| Compound | Symmetry | System | Method | Remark | Result | experiment |
|---|---|---|---|---|---|---|
| ordered Hg0.5Zn0.5S | #156 | - | Stillinger-Weber (force field) | - | incompressibility 86 GPa | - |
| InGaSe2 | - | sheet, +1.5% biaxial strain in its plane | DFT-PBE | - | calculated Eg^dir 1.194 eV | - |
| ordered Ta0.5Nb0.5N | #5 | -3.6% uniaxial strain along [100] | revTPSS | - | cell volume per atom 10.7 Å³ per atom | - |
| Ga2PAs | P-4m2 | - | WC | - | directional harmonic mean hole mass ⟨1/mh*⟩⁻¹ 0.137 m_e | - |
| WPt2Si3 | Pmc21 | - | PET-OMat-S (machine-learned potential) | - | cell volume per atom 15.1 Å³ per atom | - |
| TaW7 | #65 | - | GFN1-xTB (tight binding) | without LO-TO splitting | highest optical phonon frequency at Γ 258 cm-1 | - |
| Cu3Bi | #225 | - | PET-MAD-S 1.6 (machine-learned potential) | without LO-TO splitting | highest optical phonon frequency at Γ 125 cm-1 | - |
| Sn3Ge4C | #156 | -1.5% biaxial strain in the (10-10) plane | SevenNet-0 (machine-learned potential) | - | E(ε) − E(0) 1.850 meV/atom; mean in-plane stress σ∥ (positive = tensile) -0.939 GPa | - |
| Ta2NbC3 | #164 | at 3 GPa | PET-MAD-S 1.6 (machine-learned potential) | - | cell volume per atom 11.0 Å³ per atom | - |
| Zn2SSe | P3m1 | +3% biaxial strain in the (0001) plane, other dimensions held | PET-OMat-S (machine-learned potential) | - | E(ε) − E(0) 16.96 meV/atom; mean in-plane stress σ∥ (positive = tensile) 3.841 GPa | - |
| IrCoSi2 | P21 | +2.4% uniaxial strain along [001] | PET-OMAD-S (machine-learned potential) | - | E(ε) − E(0) 2.771 meV/atom; tension-positive uniaxial stress 2.926 GPa | - |
| Ge4N4OS | Cm | - | DFT (LDA) | - | cell volume per atom 14.2 Å³ per atom | - |
| KLaFeTaO6 | #99 | on the lattice of KLaAlTaO6 | r²SCAN+rVV10 | - | DOS within ~0.2 eV of EF 0.101 states/eV per atom; spin polarization near the Fermi level -14.85 %; highest spin magnetic moment among all atomic sites 3.727 μ_B | - |
| hcp gadolinium | #194 | - | PET-OMat-S (machine-learned potential) | - | cell volume per atom 32.7 Å³ per atom | volume = 33.05 Å³/atom (106 K, diffraction) |
| Co3Au3Sn2 | #38 | - | DFT-PBEsol | - | net magnetic moment μ 0.52 μ_B/atom | - |
| Ge2BiSbTeSe4 | Cm | -3.6% biaxial strain in the (100) plane | DFT-PBEsol | - | cell volume per atom 25.6 Å³ per atom | - |
| WMoS4 | Pm | +1.5% biaxial strain in the (001) plane | DFT (LDA) | - | calculated Eg^dir 1.484 eV | unstrained Mo0.5W0.5S2 (alloy, P63/mmc): smallest direct gap = 1.86 eV (300 K, A exciton transition energy, exciton binding not added) |
| Hf4CN3 | #12 | started as C2/m (form 2) | PET-MAD-S 1.6 (machine-learned potential) | - | formation energy per atom -1.76 eV/atom | - |
| In2AlGaO6 | #146 | - | DFT-PBE | - | a-axis length 5.265 Å; c-axis length 13.80 Å; theoretical density 6.353 g cm⁻³; mean distance to the closest neighbouring atom 1.976 Å; distance from indium to the closest atom in its first coordination shell 2.134 Å; maximum first-shell bond length around indium 2.290 Å | - |
| stannite Cu2CdSnSe4 | I-42m | +3% uniaxial strain along [110] | DFT-r2SCAN | - | a-axis length 5.947 Å; c-axis length 11.23 Å; theoretical density 5.637 g cm⁻³; mean distance to the closest neighbouring atom 2.480 Å; distance from tin to the closest atom in its first coordination shell 2.583 Å; maximum first-shell bond length around tin 2.595 Å | unstrained Cu2CdSnSe4 (tetragonal, I-42m): a = 5.819 Å, density = 5.77 g/cm³ (calculated from lattice parameters, X-ray) |
| Ti3HfCP3 | #160 | -1.5% uniaxial strain along [0001] | DFT-PBE | - | DOS within ~0.2 eV of EF 0.492 states/eV per atom; E(ε) − E(0) 1.822 meV/atom; tension-positive uniaxial stress -2.508 GPa | - |
| VSn3S7Se | #156 | +2% biaxial strain in the (0001) plane | DFT-r2SCAN | - | net magnetic moment μ 0.08 μ_B/atom | - |
| CsRbAuInCl6 | #216 | - | DFT-PBEsol | - | cell volume per atom 27.8 Å³ per atom | - |
| InAu3O2 | Pmma | - | DFT-r2SCAN | - | cell volume per atom 19.3 Å³ per atom | - |
| Hf2WC3 | #139 | - | DFT-r2SCAN | - | cell volume per atom 11.6 Å³ per atom | - |
| Ba3MgCrO6 | #15 | - | PBE+U | - | formation energy per atom -2.80 eV/atom | - |
| laffittite (AgHgAsS3) | - | -4.5% biaxial strain in the (001) plane, other dimensions held | DFT-r2SCAN | - | electron effective mass 0.84 m_e | - |
| hafnium trisulfide | #11 | - | GW (G0W0@PBE) | - | calculated Eg^dir 1.984 eV | HfS3 (monoclinic ZrSe3-type, P21/m): smallest direct gap = 2.3 eV (nanostructure, UV-vis-NIR absorption) |
| WTiTe4 | - | sheet | DFT-PBE | - | mean distance to the closest neighbouring atom 2.757 Å; vertical distance between the top and bottom atoms 4.192 Å; a-axis length 3.365 Å; lattice constant b 6.571 Å; mean distance between the titanium site and the 8 closest atoms 2.856 Å | - |
| wurtzite boron phosphide | - | - | GFN1-xTB (tight binding) | - | Voigt–Reuss–Hill shear modulus 137.1 GPa; Young's modulus E in the Hill approximation 321.0 GPa; C11 360.8 GPa; C12 76.57 GPa; C13 43.21 GPa; C33 417.7 GPa | BP (F-43m): shear modulus = 136 GPa, Young's modulus = 324 GPa |
| ZrTiO4 | Pmn21 | -2% biaxial strain in the (001) plane | DFT-PBE | - | cell volume per atom 18.9 Å³ per atom | - |
| SbSc3O6 | R3 | - | DFT-PBEsol | - | electron effective mass 1.31 m_e | - |